DFT results

Compound, Space group, System, Theory, Remark, Result, observed
Ru2GeSi, P4/mmm, -, revTPSS, -, density of states within about 0.2 eV of the Fermi level 0.164 states/eV per atom, -
orthorhombic platinum silicide, -, +3% (100) biaxial strain, PBEsol, -, lattice constant a 5.436 Å; lattice constant b 3.718 Å; lattice constant c 6.101 Å; density 12.02 g/cm³; mean distance to the nearest neighbour 2.419 Å; shortest distance from Pt to its first shell of neighbours 2.419 Å, "PtSi (oP8, Pnma): a = 5.93 Å (on the paper's own axes); unstrained PtSi (Pnma): density = 12.4 g/cm³ (300 K)"
Mn2AsPS6, -, "isolated sheet, biaxially strained in plane by +3%", r2SCAN, doubtful, electron affinity 5.7 eV, -
SrAg4PbO4, C2, "ε_biax = +3% in the (010) plane, all other strains zero", PBE, -, mean distance to the nearest neighbour 2.160 Å; shortest distance from Ag to its first shell of neighbours 2.103 Å; longest distance from Ag to its first shell of neighbours 2.136 Å, -
Sn2CO6, C222, -, HSE06, -, calculated smallest direct gap 3.563 eV, -
HfZrO4, P-4m2, -, r2SCAN, -, calculated band gap 4.8 eV, -
Y2Sc2AlInN6, P2/m, -4.5% (001) biaxial strain, LDA, doubtful: the gap is so narrow that the bands may be inverted, mean electron effective mass 0.33 electron masses, -
TaNbSi4, P2, -, r2SCAN, -, density of states within about 0.4 eV of the Fermi level 0.280 states/eV per atom, -
Fe3Co3Si2, R3m, -1% (0001) biaxial strain, LDA, -, lattice constant a 3.841 Å; lattice constant c 19.15 Å; density 8.155 g/cm³; mean distance to the nearest neighbour 2.347 Å; shortest distance from Co to its first shell of neighbours 2.341 Å; longest distance from Co to its first shell of neighbours 2.416 Å, -
B2 TiRu, Pm-3m, at 6 GPa, PBEsol, -, lattice constant a 3.019 Å; density 8.986 g/cm³; mean distance to the nearest neighbour 2.615 Å; shortest distance from Ru to its first shell of neighbours 2.615 Å; longest distance from Ru to its first shell of neighbours 2.615 Å; change in volume -2.415 %, "TiRu (CsCl type, Pm-3m) at ambient pressure: a = 3.06 Å"
CuGaS2 (copper gallium disulfide), P3m1, "ε_biax = -3% in the (0001) plane, all other strains zero", PBE+D3, doubtful, density of states within about 0.2 eV of the Fermi level 0.081 states/eV per atom, -
Fe3CoPdCu, Amm2, -, PBE, -, net magnetic moment 1.7 μB per atom, -
TiSiO4 (titanium orthosilicate), Cmmm, [100] axis strained uniaxially by -2.25%, RPBE, -, volume 9 Å³ per atom, -
GaAl2N3, P3m1, [0001] axis strained uniaxially by +2%, HSE06@PBE, -, calculated smallest direct gap 4.130 eV, "GaAl2N3 (alloy, P63mc): band gap = 4.87 eV (film, optical transmittance and reflectance)"
MgZrAgTl, F-43m, -, PET-OMat-S (machine-learned potential), -, volume 21 Å³ per atom, -
layered hexagonal aluminum nitride, -, -, GW (G0W0 from LDA), -, calculated smallest direct gap 4.819 eV, "AlN (F-43m): smallest direct gap = 5.93 eV (film, spectroscopic ellipsometry)"